DFT results

formula; symmetry; system; functional; average volume per atom [Å³ per atom]; observed
HfW2; P63/mmc; -; r2SCAN+SOC; 18.2; HfW2 (Fd-3m): volume = 18.16 Å³/atom (diffraction)
Co2Pt2PdMn2Ni; C2/m; -; r2SCAN+rVV10; 13.4; -
TaSi5Ge6; C222; -; PET-OMat-S (machine-learned potential); 22.8; -
Y2InGa2As5; I4mm; -; DFT (r2SCAN); 22.4; -
Pb4SnSe5; R-3m; at 4.5 GPa; DFT (PBEsol); 26.1; -
NbAg7; Fm-3m; -; DFT (r2SCAN); 17.5; -
PtCo2GeSi2; Amm2; -; DFT (PBEsol); 13.6; -
CdAlBr5; Immm; -; PET-MAD-S 1.6 (machine-learned potential); 30.2; -